DFT results

At the revPBE+SOC level, B1 caesium chloride shows a calculated E<sub>gap</sub> of 5.3 eV. As measured, CsCl (CsCl type, Pm-3m) has a band gap of 8.3 eV (mostly low-temperature values).
At the PBE0@PBE level, ordered Al<sub>1.5</sub>Ga<sub>0.5</sub>O<sub>3</sub> [#146] shows a calculated E<sub>gap</sub> of 7.4 eV. Experimentally, Al1.5Ga0.5O3 (alloy, R-3c) has a band gap of 7.88 eV (film, XPS energy-loss onset).
At the SevenNet-l3i5 (machine-learned potential) level, rhombohedral BFO [#161] (-0.5% biaxial strain in the (0001) plane) shows a volume of 13 A^3/atom. Experiment gives unstrained BiFeO3 (R3c) a volume of 12.40 Å³/atom (10 K, diffraction).
According to DFT (PBE), fresnoite (Ba<sub>2</sub>TiSi<sub>2</sub>O<sub>8</sub>) (remark: doubtful) has a m<sub>e</sub>* of 3.29 m0.
At the GFN1-xTB (tight binding) level, cubic gallium(III) nitride (remark: without LO-TO splitting) shows a top zone-centre optical mode of 409 1/cm. Experimentally, it has a highest zone-centre phonon of 552 cm⁻¹.
According to PBE+U, GdPtHg [#62] has a volume of 23 A^3/atom.
At the HSE06@PBE level, Li<sub>6</sub>AsO<sub>5</sub>Cl [#216] (+2.25% biaxial strain in the (001) plane, other dimensions held) shows a calculated E<sub>gap</sub> of 5.5 eV.
According to r2SCAN meta-GGA, CaPbTi<sub>2</sub>O<sub>6</sub> [#123] (remark: doubtful) has a m<sub>h</sub>* (harmonic average over directions) of 1.410 m0.
According to DFT (PBE), a sheet of Sn3S4Se2 (remark: doubtful) has a VBM depth below vacuum of 6.1 eV.
At the LDA+SOC level, Sn2CGe [Pmm2] (at 4.5 GPa) shows a density of states N(E) averaged over approximately E<sub>F</sub> ± 0.2 eV of 0.277 states/eV per atom and an average Fermi velocity of 7.963 10⁵ m/s.
At the HSE06@PBE level, Zr2BiAs3S12 [Pm] shows a calculated E<sub>gap</sub> of 1.2 eV.
At the rev-vdW-DF2 level, FeI2 [P-3m1] (+3% biaxial strain in the (0001) plane) shows a lattice parameter along the a axis of 4.077 Å, a lattice constant c of 6.497 Å, a crystal density of 5.497 g/cm³, an average nearest-neighbor distance of 2.833 Å, a shortest bond length from I to its first coordination sphere of 2.833 Å and a maximum first-shell bond length around iodine of 2.833 Å. Measurements on unstrained FeI2 (CdI2 type, P-3m1) find a = 4.04, c = 6.74 Å. Measurements on unstrained FeI2 (P-3m1) find a density of 5.32 g/cm³.
According to r2SCAN meta-GGA, manganese(II) telluride [#225] (+0.5% biaxial strain in the (111) plane) (remark: not the ground state; doubtful: it includes the strain energy of another functional's geometry) has a ΔE vs. the undeformed cell of -6.110 meV atom⁻¹.
According to PBE+D3(BJ), BaSiN<sub>2</sub> [#160] (remark: without LO-TO splitting) has a top zone-centre optical mode of 1026 1/cm.
According to r2SCAN meta-GGA, rock-salt MgSe [Fm-3m] has a transverse wave speed c<sub>T</sub> in a polycrystalline solid of 3.345 km/s and a Debye temperature Θ<sub>D</sub> from the average sound velocity of 403.2 K.
According to DFT-LDA, h-BN [P63/mmc] (-0.75% biaxial strain in the (0001) plane) has a volume of 9 A^3/atom. As measured, unstrained BN (P63/mmc) has a volume of 9.04 Å³/atom (diffraction).
At the DFT (PBE) level, PtCuAl<sub>4</sub> [#123] (at 6 GPa) shows a volumetric strain of -4.993 %.
At the DFT-LDA level, ordered AlP<sub>0.75</sub>As<sub>0.25</sub> [#38] (+1% biaxial strain in the (001) plane) (remark: doubtful) shows a m<sub>e</sub>* of 0.30 m0.
According to DFT (PBE), Ga<sub>2</sub>AlP<sub>2</sub>As [#156] has a bulk modulus B of 73 GPa.
According to DFT (PBEsol), Sn<sub>3</sub>Se<sub>2</sub>Te [#164] (+1.5% biaxial strain in the (0001) plane) has a calculated E<sub>gap</sub> of 0.0 eV.
At the DFT (PBEsol) level, CaNi<sub>2</sub>O<sub>4</sub> [#88] (+3.6% biaxial strain in the (001) plane) shows a calculated E<sub>gap</sub> of 0.0 eV.
According to GFN1-xTB (tight binding), ordered Si<sub>0.125</sub>Ge<sub>0.875</sub> [#25] (+2.25% shear strain between [100] and [010]) (remark: without LO-TO splitting) has a top zone-centre optical mode of 310 1/cm.
At the DFT (PBE) level, a sheet of MoS2 (-1.2% biaxial strain in its plane) shows a VBM depth below vacuum of 5.9 eV.
At the PBE+rVV10L level, ordered TiSe<sub>1.5</sub>Te<sub>0.5</sub> [#156] (on the lattice of Mo2Se3Te) shows a calculated E<sub>gap</sub> of 0.0 eV.
According to PET-MAD-S 1.6 (machine-learned potential), HfZrNbN<sub>3</sub> [#107] (+0.8% biaxial strain in the (001) plane) has a ΔE vs. the undeformed cell of 2.664 meV atom⁻¹ and an average in-plane normal stress (+ tensile, − compressive) of 4.439 GPa.
According to PET-OMat-S (machine-learned potential), ordered Hf<sub>0.375</sub>Ti<sub>0.625</sub>N [#10] has a formation enthalpy of -1.8 eV per atom.
At the PBEsol+D3 level, Mg<sub>2</sub>TlIn [#216] (remark: doubtful) shows an average Fermi velocity of 9.618 10⁵ m/s.
According to DFT (PBE), niobium monophosphide [#109] (-1.5% uniaxial strain along [001]) has a lattice parameter along the a axis of 3.356 Å, a lattice constant c of 11.27 Å, a crystal density of 6.481 g/cm³, an average nearest-neighbor distance of 2.533 Å, a shortest bond length from Nb to its first coordination sphere of 2.533 Å and a maximum first-shell bond length around niobium of 2.546 Å. Experiment gives unstrained NbP (I41md) a = 3.331, c = 11.365 Å. Experiment gives unstrained NbP (β, I41md) a density of 6.48 g/cm³.
According to PBE+D3(BJ), InGaSeTe [#160] (+3% biaxial strain in the (0001) plane) has a volume of 31 A^3/atom.
According to r2SCAN+D3(BJ), HfPtSe<sub>4</sub> [#10] (at 8 GPa) has a lattice parameter along the a axis of 5.580 Å, a b lattice parameter of 3.668 Å, a lattice constant c of 5.934 Å, a crystal density of 9.438 g/cm³, an average nearest-neighbor distance of 2.534 Å and a ⟨d⟩ from the Hf site to its 6 NNs of 2.612 Å.
According to DFT (PBEsol), MnCoNi<sub>6</sub> [#123] (-2% uniaxial strain along [110]) has a lattice parameter along the a axis of 3.450 Å, a lattice constant c of 7.083 Å, a crystal density of 9.183 g/cm³, an average nearest-neighbor distance of 2.415 Å, a shortest bond length from Mn to its first coordination sphere of 2.415 Å and a maximum first-shell bond length around manganese of 2.499 Å.
At the DFT-LDA level, cubic perovskite calcium titanium oxide shows a calculated E<sub>gap</sub> of 1.8 eV. Experimentally, CaTiO3 (Pnma) has a band gap of 3.4 eV (n-type).